Calculated properties

DFT-HSE06 run on CuI, neutral I vacancy in a sheet, 36-atom cell finished: computed widest gap near the Fermi level = 1.501 eV, computed gap between filled and empty levels = 0.764 eV, net spin moment of the cell = 1 μB, largest spin moment on one atom = 0.153 μB
r²SCAN+rVV10 run on CrSc2SbO8 (space group Cmmm), neutral Sc vacancy (V_Sc), 24-atom cell finished: computed widest gap near the Fermi level = 0.453 eV, computed gap between filled and empty levels = 0.000 eV
DFT-HSE06 run on Sn2CdS3 (space group Imm2), neutral S vacancy (V_S) (4-fold site), 30-atom cell finished: computed widest gap near the Fermi level = 1.298 eV, computed gap between filled and empty levels = 1.298 eV
HSE12s run on Zn3HgS3Te (space group P3m1), substitutional Se impurity at the Te site (Se_Te), 1 in 4 finished: computed widest gap near the Fermi level = 1.031 eV, computed gap between filled and empty levels = 1.031 eV
WC run on eulytine (Bi4Si3O12), substitutional Ir impurity at the Si site (Ir_Si), 1 in 6 finished: computed widest gap near the Fermi level = 1.511 eV, computed gap between filled and empty levels = 0.933 eV; vs experiment: undoped Bi4Si3O12 (I-43d): optical gap 4.35 eV (single crystal, transmission cut-off wavelength)
DFT-HSE06 run on scheelite-type ZrGeO4, substitutional vanadium impurity at the Zr site, 1 in 8 finished: computed widest gap near the Fermi level = 3.182 eV, computed gap between filled and empty levels = 3.182 eV, net spin moment of the cell = 1 μB, largest spin moment on one atom = 0.967 μB
DFT-HSE06 run on ZnSc2O4 spinel, substitutional Cu impurity at the Zn site (Cu_Zn), 1 in 4 (remark: doubtful) finished: computed widest gap near the Fermi level = 2.642 eV
OFR2 run on AlGa3As4 (space group R3m) finished: computed widest gap near the Fermi level = 0.825 eV, computed gap between filled and empty levels = 0.825 eV; vs experiment: Ga0.75Al0.25As (alloy, F-43m): band gap 1.81 eV (film, 300 K, direct, reflectivity)
B3LYP run on Ru4CeP12 (space group Im-3), neutral P-on-Ru antisite (P_Ru), 34-atom cell (remark: doubtful: the moment doesn't fit the electron count, so bands are partly filled on this k-mesh) finished: computed widest gap near the Fermi level = 0.368 eV, computed gap between filled and empty levels = 0.000 eV, net spin moment of the cell = 1.5 μB, largest spin moment on one atom = 0.958 μB; vs experiment: undoped Ru4CeP12 (filled skutterudite, Im-3): band gap 0.08 eV (NMR)
HSEsol run on 24R-SiC finished: computed widest gap near the Fermi level = 2.555 eV, computed gap between filled and empty levels = 2.555 eV; vs experiment: band gap 2.73 eV (24R, 8 K, exciton energy gap)
DFT-HSE06 run on K3Na3Bi2 (space group P3m1) finished: computed widest gap near the Fermi level = 0.343 eV, computed gap between filled and empty levels = 0.343 eV
DFT-HSE06 run on VAlO4 (space group C2/m) finished: computed widest gap near the Fermi level = 3.768 eV, computed gap between filled and empty levels = 3.768 eV
DFT (LDA) run on Y2H2ClI3 (space group P3m1), neutral H vacancy (site 1 of 2), 32-atom cell finished: computed widest gap near the Fermi level = 1.725 eV, computed gap between filled and empty levels = 0.180 eV
DFT-HSE06 run on zircon-type ScVO4 (space group I41/amd), Ir substituting for Sc, 1 in 6 finished: computed widest gap near the Fermi level = 2.517 eV, computed gap between filled and empty levels = 2.517 eV; vs experiment: undoped ScVO4 (I41/amd): optical gap 3.49 eV (77 K, lowest band of the luminescence excitation spectrum)
DFT-HSE06 run on NiRb2S2 (space group Immm), substitutional As impurity at the S site (As_S), 6.25% As finished: computed widest gap near the Fermi level = 1.140 eV, computed gap between filled and empty levels = 1.140 eV, net spin moment of the cell = 1 μB, largest spin moment on one atom = 0.247 μB
BEEF-vdW run on HgCdSeTe (space group P2), substitutional Li impurity at the Hg site (Li_Hg) (next to 2 Se and 2 Te), 1 in 6 finished: computed widest gap near the Fermi level = 0.300 eV, computed gap between filled and empty levels = 0.000 eV